## NiAgCu2 (R-3m), (11-20) surface, 6.6 Å film
LDA results
work function: 4.4 eV

## AgMnSe2 (R3m), (11-20) surface, 5.5 Å film
HISS results
remark: not the ground state
magnetic moment: 1.0 μB per atom

## ZrRh6Ge4 (P-6m2, hexagonal)
PBEsol results
formation energy: -0.7 eV per atom

## La2Pt3Zn2 (P21/m)
HSE06 results
density of states within about 0.4 eV of the Fermi level: 0.428 states/eV per atom

## La2Au4GaSi3 (P-4m2, tetragonal)
TM results
density of states within about 0.4 eV of the Fermi level: 0.369 states/eV per atom

## CsGaBiH (11-20) (P3m1, trigonal), 9.1 Å slab
HISS results
ionization energy: 4.2 eV

## SnPSe3 (P21/c), Ga substituting for Sn, 1 in 8
LDA results
substitution energy: 0.7 eV

## In3GaAs4 (Amm2, orthorhombic), Ga-site Al, substitution level 1/4
HSE06 results
computed widest gap near the Fermi level: 0.594 eV
computed gap between filled and empty levels: 0.594 eV
observed: undoped In0.75Ga0.25As (alloy, F-43m): band gap = 0.57 eV (12 K, band-to-band photoluminescence peak)

## TaMoO4 (I41md), (100) surface, 6.9 Å film
PBEsol+U results
remark: doubtful: it includes the strain energy of another functional's geometry
surface energy: 1.2 J/m²

## HfAuIn (Cmcm, orthorhombic)
optB86b-vdW results
remark: doubtful: it includes the strain energy of another functional's geometry
formation energy: -0.3 eV per atom

## Mg3IrCu2 (10-10) (P-3m1, trigonal), 3.8 Å slab
r2SCAN results
mean distance to the nearest neighbour: 2.514 Å
distance between the film's outermost nuclei: 3.657 Å
shortest distance between two atoms: 2.417 Å

## MnNiF6 (R-3), (11-20) surface, 12.4 Å film
LDA+U results
magnetic moment: 0.6 μB per atom

## In3AlP3As (Cm, monoclinic), neutral In-on-Al antisite (next to 3 As and 1 P), 32-atom simulation cell, with respect to the elemental phases
r2SCAN results
formation energy: 0.7 eV

## Mg3AuAg2 (P-3m1), neutral Ag-on-Au antisite, 36-atom cell
r²SCAN+SOC results
remark: doubtful
density of states within about 0.4 eV of the Fermi level: 0.257 states/eV per atom

## NbNiSi2 (100) (P4/nmm, tetragonal), 5.3 Å slab
r2SCAN results
density of states within about 0.2 eV of the Fermi level: 0.771 states/eV per atom
largest spin moment on one atom: 0.000 μB

## InAu2Sb (11-20) (P-6m2, hexagonal), 8.6 Å slab
HSE06 results
computed band gap: 0.0 eV